Formula	Space group	System	Method	Remark	Result	lab value
monoclinic Al₆As₅Sb	Cm	-	PET-MAD-S 1.6 (machine-learned potential)	-	Θ_D (elastic) 345.4 K	-
Cs2NaRhI4Br2	C2/m	on the lattice of Rb2NaRhI4Br2	r²SCAN	-	softest optical mode frequency at q = 0 (negative if unstable) 24.31 1/cm; relative permittivity ε_r (electronic contribution, averaged over directions) 3.829; static refractive index n(0) averaged over directions 1.957	-
cubic Ag₃Zn	Pm3̄m	-	rMS-RPBEl	-	cell volume per atom 16.5 A^3/atom	-
trigonal C₅Mo₂Ta₂W	P3m1	-	rSCAN	doubtful: it includes the strain energy of another functional's geometry	E_f -0.26 eV atom⁻¹	-
rhombohedral Au₂In₃Sn	R3m	-	HISS	-	density of states within about 0.2 eV of the Fermi energy 0.311 states/eV per atom	-
monoclinic AgLa₂Sn₃	Cm	-	GGA-PBEsol	-	E_f -0.67 eV atom⁻¹	-
trigonal CoCrSe₂	P3̄1m	-	PBEsol+SOC	doubtful	density of states within about 0.4 eV of the Fermi energy 0.705 states/eV per atom; highest spin magnetic moment among all atomic sites 3.014 Bohr magnetons; largest magnitude of the atomic orbital moment μ_L 0.095 Bohr magnetons	-
rhombohedral Ag₂LaPd	R3m	-	SevenNet-l3i5 (machine-learned potential)	-	cell volume per atom 22.6 A^3/atom	-
tetragonal AsCo₂LaSi	I4mm	-	HSE	doubtful: the cell isn't fully relaxed	density of states within about 0.2 eV of the Fermi energy 0.417 states/eV per atom; degree of spin polarisation around E_F -39.68 %; highest spin magnetic moment among all atomic sites 1.636 Bohr magnetons	-
tetragonal ordered AlP₀.₅As₀.₅	P4̄m2	+1.2% uniaxial strain along [001]	r2SCANh	-	calculated energy band gap 2.00 eV	-
CdSiS3	R-3	-	PET-OMat-S+D3(BJ) (machine-learned potential)	-	elastic modulus C44 5.51 GPa; Poisson's ratio ν_H in the Hill approximation 0.389	-
tetragonal Ba₂CrO₄	I4/mmm	-	SevenNet-l3i5 (machine-learned potential)	-	softest optical mode frequency at q = 0 (negative if unstable) -119.1 1/cm	-
tetragonal CuGa₂SrZn	I4̄m2	-	PET-OMAD-S (machine-learned potential)	-	bulk modulus B 60 GPa	-
rhombohedral Co₂LaSi	R3̄m	-	HSE	-	cell volume per atom 16.8 A^3/atom	-
monoclinic AlCrCu₂O₄	C2/m	-	GGA-PBEsol	-	mean distance d_avg of the 6 nearest atoms from the Al site 1.916 Å	-
BiSeBr	P21/m	-	HSE06+D3	-	softest optical mode frequency at q = 0 (negative if unstable) 37.57 1/cm	-
monoclinic AsCl₄La₄P	C2/m	-	HSE06+D3(BJ)	-	calculated energy band gap 0.00 eV	-
tetragonal AgBaSi₆	P4/mmm	-	r²SCAN	-	cell volume per atom 19.7 A^3/atom	-
VFeSb	P63/mmc	+3% uniaxial strain along [1-100], other dimensions held	GGA-PBEsol	doubtful	magnetic moment 0.19 μ_B/atom	-
monoclinic Ca₅Se₆Sr	C2/m	-	r²SCAN	doubtful	m_e* 0.40 m_e	-
NbN	R3m	-	GGA-PBEsol	-	density of states within about 0.2 eV of the Fermi energy 0.470 states/eV per atom; mean carrier speed at the Fermi energy 3.315 10⁵ m/s; orientationally averaged unscreened plasma frequency 3.977 eV; basal-plane Drude plasma energy ħω_p 4.457 eV; ω_p ∥ c 2.776 eV; orientation-averaged ρλ product 13.41 10⁻¹⁶ Ω m²	NbN (Fm-3m): plasma energy 7.17 eV (film, 295 K, Drude-Lorentz fit to published optical spectra), plasma energy 8.89 eV (film, Drude-Lorentz fit to a published dielectric function)
hcp Mg	-	-1.2% uniaxial strain along [11-20]	CHGNet 0.3.0 (machine-learned potential)	-	ΔE vs. the undeformed cell 0.309 meV atom⁻¹; uniaxial stress (+ tensile, − compressive) -0.335 GPa	-
rocksalt NSc	-	+3% biaxial strain in the (110) plane	PET-OMat-S (machine-learned potential)	-	cell volume per atom 12.1 A^3/atom	unstrained NSc (Fm-3m): volume 11.39 Å³/atom (diffraction)
tetragonal Al₃Zr	P4/mmm	on the lattice of Mg3Zr	r²SCAN	-	mean nearest-neighbour (NN) spacing 3.119 Å; mean distance d_avg of the 12 nearest atoms from the Al site 3.162 Å	-